Calculated properties

Calculations on Bi2RuAlO6 (P4/mmm) with SCAN (remark: doubtful: it includes the strain energy of another functional's geometry) yield an enthalpy of formation of -1.49 eV per atom. With r²SCAN, we obtain for hexagonal tungsten disilicide (P6_422, no. 181) a volume of 13.3 Å³ per atom. As measured, WSi2 (I4/mmm) has a volume of 13.48 Å³/atom (diffraction). Calculations on GeSi3 (Cm) (+1% uniaxial strain along [100]) with GFN1-xTB (tight binding) yield a volume of 22.6 Å³ per atom. Calculations on Co3Fe4 (R-3m, no. 166) with PW91 yield a N(E) within ~0.2 eV of EF of 1.239 states/eV per atom, a spin polarisation near the Fermi level of -51.68 % and a maximum atom-resolved spin moment of 2.496 Bohr magnetons. With MACE-MPA-0 (machine-learned potential), we obtain for NbVCSi (P4/mmm) a C44 of 34.98 GPa, a Hill-averaged Poisson ratio of 0.297, an isotropic aggregate VP of 6.890 km s⁻¹, a transverse acoustic velocity vT in polycrystalline form of 3.701 km s⁻¹ and a Debye characteristic temperature from elastic data of 528.6 K. Calculations on ordered NaTa0.5Nb0.5O3 (R-3, no. 148) with GGA-PBEsol yield a computed minimum direct band gap of 2.322 eV. Calculations on HfSe6Zr2 (Immm, no. 71) with GGA-PBE yield a ρ_calc of 6.519 g cm⁻³, an avg. NN distance rNN of 2.786 Å, a cell parameter a of 4.921 Å, a b lattice parameter of 6.647 Å, a c lattice constant of 13.00 Å and an avg. NN distance at the Se site (4 neighbors) of 2.854 Å. With r²SCAN, we obtain for KO6SeTe (Imma, no. 74) a N(E) within ~0.4 eV of EF of 0.086 states/eV per atom. With MACE-MPA-0+D3(BJ) (machine-learned potential), we obtain for Rb2CdSeSO6 (R-3m) (R-3m order with 100% unlike pairs) a G_VRH of 19.89 GPa, an E_VRH of 52.01 GPa, a max. Γ phonon freq. (computed cell) of 859.1 cm⁻¹, a ΔE vs. R3m order of 1.107 meV atom⁻¹, a Hill-averaged Poisson ratio of 0.307 and an isotropic aggregate VP of 4.053 km s⁻¹. Calculations on Sn2GeSi (P-4m2) (+0.5% uniaxial strain along [110]) with GGA-PBEsol yield a computed band-gap energy of 0.00 eV. With GGA-PBEsol, we obtain for hexagonal titanium diboride (remark: without LO-TO splitting) a highest Γ-point phonon frequency of 902 cm⁻¹. With SevenNet-0 (machine-learned potential), we obtain for ordered Cd0.5Zn0.5S (R-3m, no. 166) an enthalpy of formation of -0.50 eV per atom. With GGA-PBE, we obtain for Ga3AlSe6 (Cm) a volume of 25.3 Å³ per atom. With GGA-PBE, we obtain for a freestanding sheet of ordered Sn0.5Ge0.5Se (remark: doubtful: the k-points may have missed a band edge, or a crossing of bands) a VBM depth below vacuum of 4.38 eV. Calculations on NiPd2Si6 (I4/mmm, no. 139) with GGA-PBEsol yield a frequency of the lowest Γ-point optical mode (negative values denote imaginary frequencies) of 70.21 cm⁻¹. Calculations on Al4AsN3 (Amm2, no. 38) with GGA-PBE yield an enthalpy of formation of -0.79 eV per atom. With SevenNet-0 (machine-learned potential), we obtain for CdSc2O4 (Fd-3m) an enthalpy of formation of -2.88 eV per atom. Calculations on GaGe (I-4m2, no. 119) with GGA-PBE yield a N(E) within ~0.2 eV of EF of 0.453 states/eV per atom and an average vF of 11.37 10⁵ m/s. Calculations on Au2CuSn3 (Cm, no. 8) with PET-OMat-S (machine-learned potential) yield an enthalpy of formation of -0.15 eV per atom. With GGA-PBE, we obtain for RbScHf2O6 (Amm2) (at 7.5 GPa) (remark: doubtful) a conduction-band effective mass of 1.93 mₑ. With GGA-PBE, we obtain for BaSrTi2O6 (Amm2) a volume of 12.9 Å³ per atom. Calculations on ZrCoAuIn (P4mm) with PET-OMat-S (machine-learned potential) yield a G_VRH of 18.30 GPa, an E_VRH of 51.57 GPa, a C11 of 112.2 GPa, a C12 of 72.88 GPa, a C13 of 95.40 GPa and a C33 of 124.2 GPa. Calculations on Ba3SeTe2 (P3m1, no. 156) (P3m1 ordering, 12% unlike pairs) with GGA-PBEsol yield a volume of 39.7 Å³ per atom. With GGA-PBE, we obtain for LiBS2 (lithium metathioborate) (R3m, no. 160) (remark: doubtful: the cell is unstable against strain in DFT) a C11 of 65.90 GPa, a C12 of 97.39 GPa, a C13 of 19.52 GPa, a C33 of 113.6 GPa and a C44 of 12.12 GPa.